DFT results

UGe3 [Pm-3m]; rVV10; bulk modulus: 98 GPa
HgIn4S3 [P2/c, #13]; vdW-DF-cx; calculated band gap: 0.0 eV
TlAlW2O8 [P-3m1]; AM05; calculated band gap: 4.6 eV
AlNaO2 [P63/mmc, #194]; GGA-PBEsol (remark: doubtful); hole mass (harmonic mean over directions): 1.030 m_e
Cu2PtSc [P4/mmm, #123]; MN12-SX; calculated band gap: 0.0 eV
GaFeSi [C2/m, #12]; PBEsol+DMFT; largest lasting moment of a d shell in the paramagnet: 0.497 μB; largest instantaneous moment of a d shell: 1.725 μB; mass enhancement of the quasiparticles: 1.635
HRhS2 [Pmn21, #31]; r²SCAN+D3(BJ); formation energy: -0.5 eV/atom
IrV [Pm-3m, #221]; PET-OMat-S (machine-learned potential); volume: 14 Å³/atom [expt.: IrV (P4/mmm): volume = 13.79 Å³/atom (diffraction)]